First-principles data

DFT (LDA) run on Pb4ZnSe2Te3 (I-4m2, tetragonal) finished: computed energy gap = 0.30 eV
AFQMC run on Li4SO3H4 (Pm, monoclinic) finished: cohesive energy = 3.724 eV atom⁻¹
BLYP run on Y2InSc3N6 (P3m1, trigonal) (remark: doubtful: it includes the strain energy of another functional's geometry) finished: ΔHf = -1.65 eV atom⁻¹
DFT-PBEsol run on PtTa (P4/nmm, tetragonal) finished: softest optical mode frequency at q = 0 (negative if unstable) = 114.3 cm⁻¹, ab-plane electron-phonon resistivity at 300 K = 12.70 μΩ-cm, phonon-limited resistivity along the c axis at 300 K = 27.02 μΩ-cm, electron-phonon mass enhancement parameter λ = 0.388, electron MFP at 300 K = 8.620 nm
r2SCAN+D4 run on Al5In2Sb7 (R3m, rhombohedral) (remark: doubtful) finished: me* = 0.23 m₀
DFT-r2SCAN run on Be4ZrTi (Immm), -0.5% biaxial strain in the (001) plane finished: longest Ti bond length in the first coordination shell = 3.051 Å, out-of-plane strain ε⊥ for the (001) orientation = 0.233 %
DFT-PBEsol run on Cr4La4SeS (C2/m, monoclinic) (remark: not the ground state; doubtful) finished: DOS near EF (about ±0.2 eV) = 0.912 states/eV per atom, isotropic shear modulus μ (Hill approximation) = 34.83 GPa, E_Hill = 91.93 GPa, νH = 0.320, longitudinal wave velocity of the polycrystalline aggregate = 4.505 km/s, transverse sound velocity vt of the polycrystalline aggregate = 2.319 km/s
HSEsol run on ZnAgPdPt (Pmmm, orthorhombic) (remark: without LO-TO splitting) finished: highest-frequency Γ mode without LO–TO splitting = 222 cm⁻¹
DFT-PBEsol run on B3N2P (I-4m2, tetragonal), uniaxially strained by -0.8% along [110] finished: strain energy = 0.767 meV atom⁻¹, axial stress under uniaxial loading (tensile positive) = -3.925 GPa
DFT-r2SCAN run on ordered Cd0.75Zn0.25Se (Amm2, orthorhombic), +2.4% [010]/[100] shear strain finished: strain energy = 0.500 meV atom⁻¹, τ = 0.245 GPa
DFT-HSE06 run on Hf3CN2 (P-3m1, trigonal) finished: computed energy gap = 0.00 eV
DFT-r2SCAN run on Cd2Ir (Fm-3m, cubic) (remark: without LO-TO splitting) finished: highest-frequency Γ mode without LO–TO splitting = 144 cm⁻¹
PET-OMat-S (machine-learned potential) run on Ag2Te (P6_3/mmc, hexagonal) finished: volume per atom = 23.2 Å³ per atom [measured: Ag2Te (P21/c): volume 22.56 Å³/atom (297 K, diffraction)]
PET-MAD-S 1.6 (machine-learned potential) run on AlSb, uniaxially strained by -1% along [110] finished: softest optical mode frequency at q = 0 (negative if unstable) = 306.2 cm⁻¹, mean κ_lat (T = 300 K) = 47.87 W/m-K, average κL at 300 K (isotopically pure) = 49.15 W/m-K [measured: unstrained AlSb (F-43m): thermal conductivity 0.59 W/(cm K) (298 K)]
DFT-r2SCAN run on stannite HgCu2GeS4, uniaxially strained by -0.75% along [110] finished: average strain perpendicular to the loading direction = 0.244 %
HSE12 run on Rh2TiHfBa2P4 (C222, orthorhombic) finished: DOS near EF (about ±0.4 eV) = 0.282 states/eV per atom, maximum zone-centre phonon frequency ω_max of the modelled cell = 368.1 cm⁻¹, excess enthalpy over a mechanical mixture of I-4m2 BaTiRhP2 and I-4m2 BaHfRhP2 = 7.093 meV atom⁻¹